First-principles data

DFT (r2SCAN) gives tetragonal Ni5Fe2V (space group #139) (remark: doubtful) an atomic volume of 11 Å^3/atom. r²SCAN+D3(BJ) predicts that LiH3O2 (space group C2/m) (-0.75% biaxial strain in the (001) plane) has an atomic volume of 7 Å^3/atom. Experimentally, unstrained LiH3O2 (C2/m) has a volume of 7.59 Å³/atom (diffraction). hybrid DFT (HSE06) predicts that tetragonal Nb5Ge3 (at a pressure of 15 GPa) has an atomic volume of 16 Å^3/atom. DFT-PBEsol predicts that tetragonal ordered CuS0.8Te0.2 (space group #82) has an atomic volume of 18 Å^3/atom. DFT (LDA) gives NaHSe (space group P21/m) an atomic volume of 18 Å^3/atom. r²SCAN+D3(BJ) predicts that trigonal PtSnS4 (space group #164) has an atomic volume of 21 Å^3/atom. SevenNet-0 (machine-learned potential) gives tetragonal NbCs2O3F (space group #107) an atomic volume of 20 Å^3/atom. PET-OMAD-S (machine-learned potential) gives Rb2ZrClBr5 (space group I4mm) an atomic volume of 33 Å^3/atom. r²SCAN+rVV10 predicts that tetragonal ZnIrY2 (space group #123) has an atomic volume of 21 Å^3/atom. TM predicts that Sn5S2SeTe2 (space group R-3m) (at 6 GPa) has an atomic volume of 25 Å^3/atom. DFT-PBEsol predicts that hexagonal GeC (space group #187) has an atomic volume of 11 Å^3/atom. PET-MAD-S 1.6 (machine-learned potential) gives hexagonal InCuAg (space group #187) (at a pressure of 6 GPa) an atomic volume of 16 Å^3/atom. PET-MAD-S 1.6 (machine-learned potential) gives tetragonal Zr5Se4 (space group #87) an atomic volume of 22 Å^3/atom. DFT (r2SCAN) predicts that tetragonal CrCa2O4 (space group #139) has an atomic volume of 12 Å^3/atom. DFT-PBEsol predicts that tetragonal Bi2Ba4S (space group #139) has an atomic volume of 43 Å^3/atom. MACE-MPA-0 (machine-learned potential) gives rhombohedral Cu3AgCo (space group #160) an atomic volume of 13 Å^3/atom. MACE-MPA-0 (machine-learned potential) predicts that orthorhombic GaCdTiMg (space group #47) (biaxially strained by -0.5% in the (010) plane) has an atomic volume of 18 Å^3/atom. PET-OMAD-S (machine-learned potential) predicts that hexagonal GaYGe (space group #194) has an atomic volume of 20 Å^3/atom. PET-MAD-S 1.6 (machine-learned potential) gives fluorite-type In2Au (biaxially strained by -1.5% in the (110) plane) an atomic volume of 23 Å^3/atom. Measurements on unstrained In2Au (Fm-3m) find a volume of 22.91 Å³/atom (diffraction). MACE-MPA-0 (machine-learned potential) gives rhombohedral NiCoW2Nb4 (space group #166) an atomic volume of 16 Å^3/atom. rev-vdW-DF2 gives NbRe2S3Se3 (space group P3m1) an atomic volume of 19 Å^3/atom. DFT-PBEsol gives AlB2-type WB2 an atomic volume of 9 Å^3/atom. When it is measured, the volume is 8.03 Å³/atom (diffraction). DFT-PBEsol predicts that Ba3Cr2O8 (space group R-3m) has an atomic volume of 15 Å^3/atom. Experimentally, it has a volume of 15.68 Å³/atom (296 K, diffraction). MACE-MPA-0 (machine-learned potential) gives cubic Zn2AgTi (space group #225) an atomic volume of 16 Å^3/atom. DFT-PBEsol predicts that monoclinic NiCoSc2O6 (space group #14) has an atomic volume of 9 Å^3/atom. DFT-PBEsol predicts that orthorhombic Al6Co6Ti (space group #71) has an atomic volume of 12 Å^3/atom. DFT-PBEsol predicts that Sc3Y2Ga2N7 (space group R3m) (at 6 GPa) has an atomic volume of 11 Å^3/atom. MACE-MPA-0 (machine-learned potential) predicts that trigonal MoAlN2 (space group #164) has an atomic volume of 9 Å^3/atom. DFT (r2SCAN) gives TaNb5Mo6 (space group Immm) (-3% biaxial strain in the (100) plane) an atomic volume of 16 Å^3/atom. SOGGA11 gives hexagonal Sn2InPd3 (space group #187) an atomic volume of 21 Å^3/atom. PET-OMAD-S (machine-learned potential) predicts that orthorhombic SbAl4PAs4 (space group #44) (at a pressure of 2 GPa) has an atomic volume of 23 Å^3/atom. DFT-PBEsol predicts that orthorhombic Mo7Ti (space group #65) has an atomic volume of 15 Å^3/atom.